DFT results

According to r2SCAN, NbIO6 (R-3) has a formation energy from the elements of -1.32 eV per atom.

According to r2SCAN, CdHgCa (P$\bar{6}$m2, no. 187) has a formation energy from the elements of -0.46 eV per atom.

According to r2SCAN, Sn2Sb12P7 (P-3) has a formation energy from the elements of 0.16 eV per atom.

At the r2SCAN+rVV10 level, Na$_{5}$S$_{2}$Br (P3m1, no. 156) shows a formation energy from the elements of -1.34 eV per atom.

At the r2SCAN level, Rb2Cd2W3O12 (R3) shows a formation energy from the elements of -2.10 eV per atom.

According to r2SCAN+D4, Ta$_{2}$Te (P4/mmm, no. 123) has a formation energy from the elements of -0.25 eV per atom.

At the r2SCAN level, anhydrite III (CaSO$_{4}$) (P6$_{2}$22, no. 180) shows a formation energy from the elements of -2.38 eV per atom. In experiments on CaSO4 (P6222), the formation enthalpy is -1420.8 kJ/mol, or -2.4543 eV/atom (β, 298 K, soluble form).

According to r2SCAN, Fe$_{4}$VMgSi$_{2}$ (P4/mmm, no. 123) has a formation energy from the elements of -0.14 eV per atom.

According to r2SCAN, Nb$_{4}$Ag$_{3}$RbO$_{12}$ (C2/m, no. 12) has a formation energy from the elements of -2.25 eV per atom.

At the r2SCAN+rVV10 level, Na2ZrCl6 (P212121) shows a formation energy from the elements of -2.19 eV per atom. In the lab, Na2ZrCl6 (P-3m1) shows a formation enthalpy of -1835 kJ/mol (298 K).

At the r2SCAN level, CuPd$_{2}$Mn (Fm$\bar{3}$m, no. 225) shows a formation energy from the elements of -0.35 eV per atom.

At the r2SCAN level, YTaC2 (R-3m) shows a formation energy from the elements of -0.63 eV per atom.

According to PBEsol, LiBS$_{2}$ (I$\bar{4}$2d, no. 122) has a formation energy from the elements of -0.84 eV per atom.

At the r2SCAN level, B2 RhAl (Pm-3m) shows a formation energy from the elements of -1.17 eV per atom. As measured, it has a formation enthalpy of -212.7 kJ/mol (powder, direct synthesis calorimetry).

According to r2SCAN+rVV10, TiCuLi$_{3}$Se$_{4}$ (P$\bar{4}$2m, no. 111) has a formation energy from the elements of -1.15 eV per atom.

According to r2SCAN, AuAgMn$_{3}$ (I4mm, no. 107) has a formation energy from the elements of -0.17 eV per atom.